Computed values

Q: What does MACE-MPA-0 (machine-learned potential) give for Br3ClGeK2 [Immm] (on the lattice of Rb2GeClBr3)?
A: The wavenumber of the lowest-lying optical phonon at the Brillouin zone centre (negative if imaginary) is -125.4 cm-1.

In the lab, Cd0.5Zn0.5S0.5Se0.5 (wurtzite, P63mc) shows a band gap of 2.45 eV (film, 300 K, optical transmission).
Q: What does PBE0 give for CdSSeZn [Pmm2] (+2.4% biaxial strain in the (001) plane, other dimensions held)?
A: The calculated band gap Eg is 2.54 eV.

Task: estimate the r²SCAN+rVV10 result for Al6As5Sb [Cm] (remark: doubtful: the gap is so narrow that the bands may be inverted).
Answer: direction-averaged hole mass mh (harmonic mean) 0.210 m₀

Task: estimate the DFT (r2SCAN) result for the Pt-Rh compound PtRh3 [Cmmm].
Answer: mass density 14.82 g/cc, average distance from each atom to its closest neighbor 2.711 Å, lattice parameter a 5.422 Å, lattice constant b 7.671 Å, c 2.713 Å and mean Rh-site bond distance (CN = 12) 2.712 Å

Q: What does r²SCAN+SOC give for SrCaS2 (strontium calcium sulfide) [R-3m]?
A: The formation energy from the elements is -2.47 eV/atom.

Task: estimate the HISS result for SeTe3Zn4 [R3m].
Answer: calculated band gap Eg 1.95 eV

Task: estimate the DFT (LDA) result for Ti5SnIn2O2 (titanium tin indium oxide) [I4/mmm] (remark: doubtful: it includes the strain energy of another functional's geometry).
Answer: ΔH_mix relative to Ti3InO (Pm-3m) and Sn3InO (Pm-3m) -5.125 meV per atom

Q: What does DFT (r2SCAN) give for the Sr-Ir-In compound SrIr2In2 [I4/mmm]?
A: The wavenumber of the lowest-lying optical phonon at the Brillouin zone centre (negative if imaginary) is 78.14 cm-1.

Q: What does DFT (LDA) give for the Au-Mg-Zn compound Au2MgZn [P4/mmm]?
A: The density of electronic states g(E) within roughly 0.2 eV on either side of the Fermi level is 0.227 states/eV per atom.

Q: What does rev-vdW-DF2 give for the Ca-Fe-Al compound CaFe2Al3 [P4/mmm] (+3.38% shear strain between [110] and [001])?
A: The density of electronic states g(E) within roughly 0.2 eV on either side of the Fermi level is 0.932 states/eV per atom, the degree of spin polarisation around EF is -55.71 %, the largest single-site spin moment (m_max) is 0.541 μ_B, the strain-induced change in total energy is 4.478 meV per atom and the shear component of the stress tensor is 2.816 GPa.

Task: estimate the GAM result for SnGe2 [Pnnm].
Answer: V/N 25.9 Å³/atom

Q: What does hybrid DFT (HSE06) give for Ge3PbSiSn7 [P3m1] (at 3 GPa)?
A: The calculated band gap Eg is 0.00 eV.

Task: estimate the EAM (force field) result for the W-Pd-Cu compound WPd3Cu2 [P4/mmm] (remark: doubtful: it relaxed to a cell whose proportions differ from the given one's by over 8%; without LO-TO splitting).
Answer: highest Γ-point phonon frequency 223 cm-1

As measured, BaSnO3 (Pm-3m) has a band gap of 3.0 eV.
Q: What does hybrid DFT (HSE06) give for barium stannate (BaSnO3) [R-3c] (remark: doubtful)?
A: The calculated band gap Eg is 2.60 eV.

Task: estimate the r²SCAN+D3(BJ) result for CdPS2Se [C2/m].
Answer: direction-averaged hole mass mh (harmonic mean) 0.791 m₀

Q: What does DD-RSH-CAM give for As4CdMgSi2 [I-4]?
A: The calculated band gap Eg is 1.83 eV.

Task: estimate the optB88-vdW result for CsYTe2 (cesium yttrium telluride) [R3m].
Answer: direction-averaged hole mass mh (harmonic mean) 0.453 m₀

Q: What does DFT (r2SCAN) give for L12 CrNi3 [Pm-3m]?
A: The lattice parameter a is 3.528 Å, the mass density is 8.626 g/cc, the average distance from each atom to its closest neighbor is 2.495 Å, the minimum first-shell distance around Cr is 2.495 Å and the distance from Cr to its farthest first-shell neighbor is 2.495 Å.

Q: What does DFT (LDA) give for mercury selenide (HgSe) [P3_221] (-2.25% uniaxial strain along [1-100])?
A: The strain-induced change in total energy is 1.800 meV per atom and the uniaxial stress (+ tensile, − compressive) is -0.950 GPa.

Q: What does DFT (PBEsol) give for In2Ga5AlN8 [P3m1]?
A: The V/N is 12.2 Å³/atom.

Q: What does DFT (r2SCAN) give for Hf2InAl [I-4m2]?
A: The density of electronic states g(E) within roughly 0.2 eV on either side of the Fermi level is 0.363 states/eV per atom, the mean Fermi velocity ⟨vF⟩ is 3.914 10⁵ m/s, the intraband plasma frequency ωp (isotropic average) is 2.826 eV, the unscreened plasma energy in the basal plane is 2.602 eV, the ωp ∥ c is 3.228 eV and the directionally averaged resistivity–mean free path product is 30.49 10⁻¹⁶ Ω m².

Task: estimate the DFT (r2SCAN) result for HInRbSb [P3m1].
Answer: mass density 4.484 g/cc, average distance from each atom to its closest neighbor 2.336 Å, lattice parameter a 4.641 Å, c 6.413 Å and average distance from the In site to the atoms in its nearest-neighbour shell 1.824 Å

Task: estimate the DFT (r2SCAN) result for the Nb-Pt-Ga compound NbPtGa [F-43m] (+2% uniaxial strain along [001], other dimensions held).
Answer: calculated band gap Eg 0.64 eV

Task: estimate the HISS result for NiCuSb2 (nickel copper antimonide) [P-3m1].
Answer: calculated band gap Eg 0.00 eV